First-principles data

compound, space group, method, result, measured
WTeO6, "R-3, #148", SCAN+rVV10, strong optical absorption onset E_onset at 10 μm⁻¹ 3.185 eV; optical reflectivity at a wavelength of 589 nm 19.45 %; refractive index at 589 nm 2.578; Im(ñ) at 589 nm 0.000; refractive index at 193 nm 1.270; Im(ñ) at 193 nm 1.228, -
SnGeO3, "R-3, #148", r2SCANh, strong optical absorption onset E_onset at 10 μm⁻¹ 4.004 eV; optical reflectivity at a wavelength of 589 nm 12.41 %; refractive index at 589 nm 2.088; Im(ñ) at 589 nm 0.000; refractive index at 193 nm 1.876; Im(ñ) at 193 nm 0.829, -
Y2LuScS6, "C2/m, #12", GGA-PBEsol, strong optical absorption onset E_onset at 10 μm⁻¹ 2.495 eV; optical reflectivity at a wavelength of 589 nm 29.21 %; refractive index at 589 nm 3.324; Im(ñ) at 589 nm 0.294; refractive index at 193 nm 1.889; Im(ñ) at 193 nm 2.068, -
Ca3TeC3, "P-6m2, #187", HSE, strong optical absorption onset E_onset at 10 μm⁻¹ 2.726 eV; optical reflectivity at a wavelength of 589 nm 21.16 %; refractive index at 589 nm 2.704; Im(ñ) at 589 nm 0.000; refractive index at 193 nm 2.301; Im(ñ) at 193 nm 1.401, -
CdBiAsO5, P-1, HSE, strong optical absorption onset E_onset at 10 μm⁻¹ 5.095 eV; optical reflectivity at a wavelength of 589 nm 11.18 %; refractive index at 589 nm 2.004; Im(ñ) at 589 nm 0.000; refractive index at 193 nm 2.277; Im(ñ) at 193 nm 1.020, -
PbGe2Si5, "Fmm2, #42", HSE, strong optical absorption onset E_onset at 10 μm⁻¹ 2.316 eV; optical reflectivity at a wavelength of 589 nm 40.02 %; refractive index at 589 nm 4.440; Im(ñ) at 589 nm 0.113; refractive index at 193 nm 1.209; Im(ñ) at 193 nm 2.803, -
silver phosphate, "R3c, #161", HSE12s, strong optical absorption onset E_onset at 10 μm⁻¹ 4.540 eV; optical reflectivity at a wavelength of 589 nm 10.27 %; refractive index at 589 nm 1.943; Im(ñ) at 589 nm 0.000; refractive index at 193 nm 2.250; Im(ñ) at 193 nm 0.512, "Ag3PO4 (P-43n): refractive index 1.975 (powder, at 589 nm, grain immersion in index oils)"
La2W3O12, C2/c, HSE, strong optical absorption onset E_onset at 10 μm⁻¹ 5.529 eV; optical reflectivity at a wavelength of 589 nm 11.40 %; refractive index at 589 nm 2.020; Im(ñ) at 589 nm 0.000; refractive index at 193 nm 2.736; Im(ñ) at 193 nm 0.878, -
LiCu2AgCl4, "I-4, #82", r²SCAN, strong optical absorption onset E_onset at 10 μm⁻¹ 4.316 eV; optical reflectivity at a wavelength of 589 nm 11.01 %; refractive index at 589 nm 1.988; Im(ñ) at 589 nm 0.090; refractive index at 193 nm 2.248; Im(ñ) at 193 nm 0.505, -
HZO, "Pmn21, #31", rMS-RPBEl, strong optical absorption onset E_onset at 10 μm⁻¹ 5.060 eV; optical reflectivity at a wavelength of 589 nm 17.74 %; refractive index at 589 nm 2.456; Im(ñ) at 589 nm 0.000; refractive index at 193 nm 3.251; Im(ñ) at 193 nm 1.013, -
Sn2O3, R-3, MVS, strong optical absorption onset E_onset at 10 μm⁻¹ 3.200 eV; optical reflectivity at a wavelength of 589 nm 14.70 %; refractive index at 589 nm 2.244; Im(ñ) at 589 nm 0.000; refractive index at 193 nm 1.680; Im(ñ) at 193 nm 0.700, -
Zn2SbPI2, Pm, r2SCAN+D3(BJ), strong optical absorption onset E_onset at 10 μm⁻¹ 2.419 eV; optical reflectivity at a wavelength of 589 nm 25.81 %; refractive index at 589 nm 3.047; Im(ñ) at 589 nm 0.223; refractive index at 193 nm 1.358; Im(ñ) at 193 nm 1.835, -
YScNb2O8, I-4, HSE, strong optical absorption onset E_onset at 10 μm⁻¹ 5.588 eV; optical reflectivity at a wavelength of 589 nm 13.76 %; refractive index at 589 nm 2.179; Im(ñ) at 589 nm 0.000; refractive index at 193 nm 2.872; Im(ñ) at 193 nm 0.881, -
Pb8Se3Te5, "P2/m, #10", r²SCAN, strong optical absorption onset E_onset at 10 μm⁻¹ 1.539 eV; optical reflectivity at a wavelength of 589 nm 60.96 %; refractive index at 589 nm 6.577; Im(ñ) at 589 nm 3.159; refractive index at 193 nm 1.157; Im(ñ) at 193 nm 1.200, -
Al2TaNbO8, "P2, #3", r2SCANh, strong optical absorption onset E_onset at 10 μm⁻¹ 5.071 eV; optical reflectivity at a wavelength of 589 nm 13.14 %; refractive index at 589 nm 2.137; Im(ñ) at 589 nm 0.000; refractive index at 193 nm 2.591; Im(ñ) at 193 nm 1.136, -
Sc2InF7, "Cmmm, #65", r²SCAN, strong optical absorption onset E_onset at 10 μm⁻¹ 4.696 eV; optical reflectivity at a wavelength of 589 nm 7.307 %; refractive index at 589 nm 1.741; Im(ñ) at 589 nm 0.000; refractive index at 193 nm 1.504; Im(ñ) at 193 nm 0.880, -
Ba2SnSiS6, "C2, #5", HSE12+SOC, strong optical absorption onset E_onset at 10 μm⁻¹ 4.290 eV; optical reflectivity at a wavelength of 589 nm 14.53 %; refractive index at 589 nm 2.232; Im(ñ) at 589 nm 0.000; refractive index at 193 nm 2.727; Im(ñ) at 193 nm 1.128, -
Be8Se5O3, "Cm, #8", r²SCAN, strong optical absorption onset E_onset at 10 μm⁻¹ 4.463 eV; optical reflectivity at a wavelength of 589 nm 17.47 %; refractive index at 589 nm 2.436; Im(ñ) at 589 nm 0.000; refractive index at 193 nm 3.079; Im(ñ) at 193 nm 1.319, -
CsSr2BiO5, "Immm, #71", mBJ, strong optical absorption onset E_onset at 10 μm⁻¹ 3.394 eV; optical reflectivity at a wavelength of 589 nm 10.73 %; refractive index at 589 nm 1.974; Im(ñ) at 589 nm 0.000; refractive index at 193 nm 1.670; Im(ñ) at 193 nm 0.455, -
Ag2Zn2InGaS6, "P1, #1", HSEsol, strong optical absorption onset E_onset at 10 μm⁻¹ 3.482 eV; optical reflectivity at a wavelength of 589 nm 19.48 %; refractive index at 589 nm 2.577; Im(ñ) at 589 nm 0.088; refractive index at 193 nm 2.581; Im(ñ) at 193 nm 1.301, -
zinc diarsenide, "Pna21, #33", B1WC, strong optical absorption onset E_onset at 10 μm⁻¹ 2.335 eV; optical reflectivity at a wavelength of 589 nm 34.56 %; refractive index at 589 nm 3.853; Im(ñ) at 589 nm 0.033; refractive index at 193 nm 1.850; Im(ñ) at 193 nm 2.710, -
RaAg2SiS4, I222, HSE, strong optical absorption onset E_onset at 10 μm⁻¹ 3.830 eV; optical reflectivity at a wavelength of 589 nm 19.25 %; refractive index at 589 nm 2.564; Im(ñ) at 589 nm 0.000; refractive index at 193 nm 2.657; Im(ñ) at 193 nm 1.648, -
Sr2GeAs2, "P21/c, #14", GGA-PBEsol, strong optical absorption onset E_onset at 10 μm⁻¹ 1.254 eV; optical reflectivity at a wavelength of 589 nm 43.32 %; Im(ñ) at 589 nm 1.915; refractive index at 193 nm 1.242; Im(ñ) at 193 nm 1.999, -
Sb4SiSe8, "F-43m, #216", TPSSh, strong optical absorption onset E_onset at 10 μm⁻¹ 1.939 eV; optical reflectivity at a wavelength of 589 nm 38.94 %; refractive index at 589 nm 4.210; Im(ñ) at 589 nm 0.662; refractive index at 193 nm 1.101; Im(ñ) at 193 nm 1.915, -
LuSc3In2F14, Imm2, HSE, strong optical absorption onset E_onset at 10 μm⁻¹ 5.796 eV; optical reflectivity at a wavelength of 589 nm 6.001 %; refractive index at 589 nm 1.649; Im(ñ) at 589 nm 0.000; refractive index at 193 nm 2.171; Im(ñ) at 193 nm 0.752, -
Mg2Al3GaGe2N8, "Cm, #8", GGA-PBEsol, strong optical absorption onset E_onset at 10 μm⁻¹ 3.750 eV; optical reflectivity at a wavelength of 589 nm 17.52 %; refractive index at 589 nm 2.436; Im(ñ) at 589 nm 0.091; refractive index at 193 nm 2.795; Im(ñ) at 193 nm 1.320, -
Sr2Sb2O2Se3, "C2/m, #12", r²SCAN, strong optical absorption onset E_onset at 10 μm⁻¹ 1.678 eV; optical reflectivity at a wavelength of 589 nm 41.48 %; refractive index at 589 nm 4.087; Im(ñ) at 589 nm 1.435; refractive index at 193 nm 1.732; Im(ñ) at 193 nm 1.335, -
RhPS, "P213, #198", r²SCAN, strong optical absorption onset E_onset at 10 μm⁻¹ 2.069 eV; optical reflectivity at a wavelength of 589 nm 50.38 %; refractive index at 589 nm 5.819; Im(ñ) at 589 nm 0.639; refractive index at 193 nm 1.698; Im(ñ) at 193 nm 2.294, -
CoRh3As4S4, R3, DSH, strong optical absorption onset E_onset at 10 μm⁻¹ 2.248 eV; optical reflectivity at a wavelength of 589 nm 44.87 %; refractive index at 589 nm 5.056; Im(ñ) at 589 nm 0.100; refractive index at 193 nm 1.736; Im(ñ) at 193 nm 2.669, -
PbMgSnSe3, "C2, #5", HSE, strong optical absorption onset E_onset at 10 μm⁻¹ 1.921 eV; optical reflectivity at a wavelength of 589 nm 40.67 %; refractive index at 589 nm 4.351; Im(ñ) at 589 nm 0.837; refractive index at 193 nm 1.410; Im(ñ) at 193 nm 1.693, -
Ga2AlIn3N6, "P1, #1", GW (G₀W₀@HSE06), strong optical absorption onset E_onset at 10 μm⁻¹ 3.143 eV; optical reflectivity at a wavelength of 589 nm 20.53 %; refractive index at 589 nm 2.652; Im(ñ) at 589 nm 0.104; refractive index at 193 nm 2.611; Im(ñ) at 193 nm 0.962, -
BaCu2O2, "I41/amd, #141", r²SCAN, strong optical absorption onset E_onset at 10 μm⁻¹ 2.752 eV; optical reflectivity at a wavelength of 589 nm 20.62 %; refractive index at 589 nm 2.659; Im(ñ) at 589 nm 0.103; refractive index at 193 nm 1.732; Im(ñ) at 193 nm 0.917, -